ScBaLiS$_3$ (Cmcm) by DFT (r2SCAN) → magnetic moment 0.00 μB/atom
InHfCu$_2$ (Fm-3m) by Ziman's formula (on r²SCAN's electron-phonon coupling, with PBEsol's spin-orbit correction) → rise of the phonon-limited resistivity with temperature at 300 K in r2SCAN, with any correction for spin-orbit coupling 0.347 % per K
SiTe$_2$ (C2/c) by perturbation theory (r²SCAN) → electronic permittivity, as AMSET was given it 9.2
Zr3WN6 (Iba2) by DFT (r2SCAN) → formation energy -1.40 eV/atom
orthorhombic RhLaO$_3$ by r²SCANh (remark: without LO-TO splitting) → highest zone-center phonon 643 cm-1
Ba2Al (C2/m), (401) surface by r²SCAN+rVV10 → surface energy 0.41 J/m2
VRbO$_3$ (Pbcm) by Boltzmann equation in r²SCAN+rVV10 → share of the lattice thermal conductivity that is tunnelling between modes at 300 K by the Boltzmann equation in r2SCAN 19.97 %, ratio of the best direction's lattice thermal conductivity to the worst's at 300 K by the Boltzmann equation in r2SCAN 2.65, lattice thermal conductivity in its worst direction at 300 K by the Boltzmann equation in r2SCAN 0.77 W/(m K), mean width of the phonons, as a share of their frequency, at 300 K by the Boltzmann equation in r2SCAN 5.39 %, mean lattice thermal conductivity in r2SCAN with dispersion forces at 300 K 1.35 W/(m K)
alpha-VO$_5$S (P4/n) by r²SCAN+U → volume 11.4 Å³/atom [expt.: volume 11.48 Å³/atom (diffraction)]
(010)-oriented TbK$_2$Cl$_5$ surface (Pnma) by DFT (r2SCAN) → surface energy 0.26 J/m2
Hg$_3$SeS$_2$ (Cc), temperature: 300 by Boltzmann equation in the hybrid HSE06 (remark: k-mesh untested) → mean lattice thermal conductivity at 300 K by the Boltzmann equation in HSE06 0.71 W/(m K), lattice thermal conductivity in its worst direction at 300 K by the Boltzmann equation in HSE06 0.68 W/(m K), ratio of the best direction's lattice thermal conductivity to the worst's at 300 K by the Boltzmann equation in HSE06 1.07
TiAgLaO$_4$ (P4/nmm) by hybrid DFT (HSE06) → formation energy -2.68 eV/atom
(101)-oriented USr$_3$N$_4$ surface (Fmm2) by DFT (r2SCAN) (remark: may be polar) → surface energy 0.81 J/m2
NbMnPd6 (P4/mmm) by r²SCAN, Reuss's bound at 300 K → Reuss bulk modulus at 300 K by r2SCAN 168.6 GPa
BaGe$_2$O$_5$ (Cmce) by hybrid DFT (HSE06) → calculated band gap 3.97 eV
V$_4$Cu$_2$CaBa$_4$F$_{28}$ (C2) by r²SCAN+U → formation energy -3.38 eV/atom
BeZn$_3$Se$_4$ (P-43m) by Boltzmann equation in r²SCAN → share of the lattice thermal conductivity that is tunnelling between modes at 300 K by the Boltzmann equation in r2SCAN 1.00 %, ratio of the best direction's lattice thermal conductivity to the worst's at 300 K by the Boltzmann equation in r2SCAN 1.00, lattice thermal conductivity in its worst direction at 300 K by the Boltzmann equation in r2SCAN 15.97 W/(m K), mean width of the phonons, as a share of their frequency, in r2SCAN at 300 K 0.7 %, mean lattice thermal conductivity at 300 K by the Boltzmann equation in r2SCAN 15.97 W/(m K)
ScLuO$_3$ (P6$_3$cm) by HSE06, with r²SCAN's spin-orbit correction → calculated band gap in the photodiode 4.56 eV
ScBa$_2$As$_2$ (Ibam) by r²SCAN, for the best-conducting or the mean polarisation (remark: above a zero of ε1 at 0.36 eV that is too damped to count) → energy of the lowest plasmon for the best-conducting or the mean polarisation 10.09 eV
NbCrO$_5$ (P4/n) by r²SCAN+U+rVV10 → density 4.20 g/cm³, energy above competing phases 104 meV/atom, states at Fermi level 0.30 per eV per atom
NiMo$_3$B$_3$ (Cmcm) by DFT (r2SCAN) → bulk modulus 319 GPa
B1 LaAs by r²SCAN+rVV10 → magnetic moment 0.00 μB/atom
SrRhP (P21/c) by r²SCAN+rVV10 → bulk modulus 71 GPa
W$_2$InNaO$_8$ (P2/c) by r²SCAN, of the electrons alone, at long wavelengths → refractive index 2.000, birefringence 0.238
Ba2CaC6O6N6 (R-3) by DFT (r2SCAN) → volume 12.4 Å³/atom [expt.: volume 12.32 Å³/atom (153 K, diffraction)]